When LaLuNi2O6 in Imm2 (non-spin-polarized) is calculated with SCAN (remark: doubtful: it includes the strain energy of another functional's geometry), the energy relative to the ferromagnetic start is 352.9 meV per Ni atom.

We ran PBEsol on Ga2AlC2 in I4/mmm and found that its volume is 11.9 Å³ per atom.

When W2Ta2Se7Te in P3m1 is calculated with PET-OMAD-S (machine-learned potential) (remark: doubtful: it includes the strain energy of another functional's geometry), the formation energy is -0.63 eV per atom.

When BaHg2CTe in P3m1 is calculated with LDA, the formation energy is 0.19 eV per atom.

We ran PBE+D3(BJ) on V2TaMoS8 in P-6m2 (biaxially strained by +2.25% in the (0001) plane) and found that its strain normal to the (0001) plane is -1.059 %.

When Na2HgSn in F-43m is calculated with PBEsol, the formation energy is -0.24 eV per atom.

We ran RPBE on Ca2CuFeO4 in P4/mmm and found that its magnetic moment is 0.42 μB per atom.

We ran PBE on B1 AgCl (biaxially strained by +2.4% in the (111) plane) and found that its volume is 22.3 Å³ per atom. Experiment gives unstrained AgCl (Fm-3m) a volume of 21.33 Å³/atom (diffraction).

When Co3NiSi8 in Pmmm is calculated with r2SCAN (remark: doubtful: it includes the strain energy of another functional's geometry), the formation energy is -0.41 eV per atom.

When ZnCl2 in C2/m is calculated with LDA, the calculated band gap is 3.90 eV.

When hcp Cu (biaxially strained by +1.5% in the (10-10) plane) is calculated with MEAM (force field), the volume is 12.0 Å³ per atom. As measured, unstrained Cu (Fm-3m) has a volume of 11.60 Å³/atom (diffraction).

We ran PBE+U on TlFeO2F2 in P-1 and found that its largest spin moment on one atom is 4.280 μB.

We ran LDA on FeI3O9 in P63 (remark: not the ground state; doubtful: it relaxed to a cell whose proportions differ from the given one's by over 8%) and found that its volume is 13.5 Å³ per atom.

When Al (biaxially strained by -2.4% in the (110) plane) is calculated with r2SCAN, the density of states at the Fermi level is 0.368 states/eV per atom and the mean Fermi velocity is 15.39 10⁵ m/s.

We ran PBE on ordered ZnS0.5Se0.25Te0.25 in Pmm2 (remark: doubtful: it includes the strain energy of another functional's geometry) and found that its formation energy is -0.66 eV per atom.

We ran revTPSS on ordered Al0.2Ga0.8As in I-4 and found that its hole mass (harmonic mean over directions) is 0.130 m_e.

When delafossite CuInO2 in R-3m is calculated with AM05, the volume is 13.9 Å³ per atom. Measurements on CuInO2 (R-3m) find a volume of 13.60 Å³/atom (diffraction).

When GaAl2As3 in Cc is calculated with HSE06@PBE, the calculated band gap is 2.08 eV.

When MgZn5O6 in R3 (-1% biaxial strain in the (0001) plane) is calculated with PBEsol, the strain normal to the (0001) plane is 1.016 %.

When SrRuPt in Imma (using the SrFePt cell parameters) is calculated with PBE, the density of states within about 0.2 eV of the Fermi level is 0.870 states/eV per atom.

When ordered Mg0.5Hg1.5TiSe4 in C2 is calculated with PET-OMAD-S+D3(BJ) (machine-learned potential), the bulk modulus is 35 GPa.

When ordered In0.75Ga0.25P0.25Sb0.75 in Pmm2 is calculated with PBEsol, the formation energy is -0.09 eV per atom.

When ZrTa2C3 in P-3m1 is calculated with PBEsol, the volume is 11.5 Å³ per atom.

When In5AlP5As in P3m1 (uniaxial strain ε = +0.8% along [1-100]) is calculated with r2SCAN, the electron effective mass is 0.08 electron masses.

We ran PET-OMAD-S (machine-learned potential) on Ta3WC4 in Pmmm and found that its volume is 10.8 Å³ per atom.

We ran LAK on ordered Hf0.5Zr0.5Si0.5Ge0.5 in Pm (biaxially strained by +1% in the (001) plane) and found that its density of states within about 0.2 eV of the Fermi level is 0.286 states/eV per atom.

We ran PET-OMat-S (machine-learned potential) on Au2O3 in Fdd2 and found that its shear modulus (Hill average) is 38.44 GPa, its Young's modulus (Hill average) is 99.49 GPa, its Poisson's ratio (Hill average) is 0.294, its longitudinal speed of sound in a polycrystal is 3.525 km/s, its transverse speed of sound in a polycrystal is 1.904 km/s and its elastic Debye temperature is 263.5 K.

When GeZrO4 in P-4m2 is calculated with HSE03, the calculated smallest direct gap is 2.167 eV.

When BN in P-6m2 is calculated with GW (G0W0 from PBE), the calculated smallest direct gap is 5.862 eV. In experiments on BN (hexagonal (layered), P63/mmc), the smallest direct gap is 6.42 eV (film, 300 K, photocurrent excitation spectroscopy).

We ran PBEsol on PbTe in Fm-3m (at 4 GPa) and found that its shear modulus (Hill average) is 32.15 GPa, its Young's modulus (Hill average) is 82.30 GPa, its elastic constant C11 is 174.4 GPa, its elastic constant C12 is 6.26 GPa and its elastic constant C44 is 14.66 GPa. In the lab, PbTe (Fm-3m) at ambient pressure shows a shear modulus of 21.1 GPa (300 K, ultrasonic pulse-echo), a Young's modulus of 58 GPa and a C44 of 13.43 GPa (single crystal, 303.2 K). In the lab, PbTe (altaite, Fm-3m) at ambient pressure shows a C11 of 107.95 GPa (298 K). In the lab, PbTe (Fm-3m) at ambient pressure shows a C12 of 7 GPa (single crystal, 300 K).

We ran PBEsol on Sr2SnNbO6 in P4/mmm and found that its density of states within about 0.2 eV of the Fermi level is 0.313 states/eV per atom.

When SnPb2CGe2 in P3m1 is calculated with PBE, the density of states within about 0.2 eV of the Fermi level is 0.228 states/eV per atom.